Computed values

formula  symmetry  case  theory  remark  result  experiment
Ho6Ga2Al  Immm  -  DFT (r2SCAN)  -  shear modulus of elasticity 41 GPa; Young's modulus E 100 GPa  -
Sc2AuZn16  R3m  -  DFT (r2SCAN)  -  bulk modulus K 102 GPa  -
BiTaO4  P-1  -  r2SCAN+rVV10  -  E_f -2.47 eV/atom  -
NaCl-type NdBi  -  -  r2SCAN+rVV10  -  calculated density 8.66 g/cm^3; energy relative to the most stable decomposition products -241 meV per atom; D(EF) 0.12 per eV per atom  -
diaspore (AlO(OH))  Pnma  -  DFT (r2SCAN)  -  shear modulus of elasticity 121 GPa; Young's modulus E 289 GPa  shear modulus 117.2 GPa (by Brillouin spectroscopy, on a single crystal)
Sc7V9O24  P1  -  r2SCAN+U+rVV10  -  calculated density 4.38 g/cm^3; energy relative to the most stable decomposition products 15 meV per atom  -
Zr2Co2In  P4/mbm  -  DFT (r2SCAN)  -  calculated density 7.91 g/cm^3; energy relative to the most stable decomposition products 0 meV per atom; cohesive energy 4.98 eV/atom; D(EF) 0.73 per eV per atom  -
TaSe5  Cmcm  nonmagnetic calculation  r2SCAN+D4  -  average volume per atom 25.1 Å3/atom  -
Sr3W2N6  I4/mmm  -  r2SCAN+rVV10  -  average volume per atom 14.7 Å3/atom  -
Hf3ZrN4  P63/mmc  interstitial O  DFT (r2SCAN)  -  binding energy Eb of one inserted O atom 1.80 eV; effective volume of one added oxygen atom 10.3 Å³; net spin moment change of the simulation cell after inserting one oxygen atom 0.00 μ_B  -
Ti2VN2  Immm  -  DFT (r2SCAN)  -  net magnetization 0.00 Bohr magnetons per atom  -
In5As3S3  Pmm2  carriers: electrons  hybrid DFT (HSE06)  -  minimum direct CB1–CB2 splitting near the CBM (HSE06, up to 5 eV) 1.42 eV  -
Ca2HfO4  Pbam  (101) surface  DFT (r2SCAN)  -  surface energy per unit area 1.26 J/m2  -
NiBe4Al  F-43m  interstitial H  DFT (r2SCAN)  -  binding energy Eb of one inserted H atom -1.44 eV; effective volume of one added hydrogen atom 4.3 Å³; net spin moment change of the simulation cell after inserting one hydrogen atom 0.00 μ_B  -
Rb2SeCl4  I4/mmm  (101) surface  DFT (r2SCAN)  -  valence band maximum below the vacuum level 5.42 eV  -
Sr2MnGe2OS6  P-421m  -  hybrid DFT (HSE06)  -  calculated lowest direct bandgap 3.46 eV; calculated SOC-corrected band gap 3.46 eV  band gap 3.51 eV (optical)
NbNiGe  Pnma  -  DFT (r2SCAN)  -  bulk modulus K 204 GPa  -
Rb3In2Bi3  Cmcm  -  r2SCAN+rVV10  -  shear modulus of elasticity 11 GPa; Young's modulus E 27 GPa  -
LiPtIn  P-6m2  neutral platinum vacancy  DFT (r2SCAN)  -  net moment change per monovacancy (ΔM_vac) 0.00 μ_B  -
TmCo2Si2  I4/mmm  -  DFT (r2SCAN)  4f moments left out  net magnetization 0.00 Bohr magnetons per atom  -
URu2Zn  P4/mmm  -  DFT (r2SCAN)  -  net magnetization 0.08 Bohr magnetons per atom  -
Fe6Ga2N  P4/mmm  (001) surface  DFT (r2SCAN)  -  Ead (intact H2, r2SCAN) -0.33 eV  -
NbZn2Al  P4/mmm  -  DFT (r2SCAN)  -  net magnetization 0.00 Bohr magnetons per atom  -
Mg3CdTe4  P-43m  -  r2SCANh  -  E_f -0.98 eV/atom  -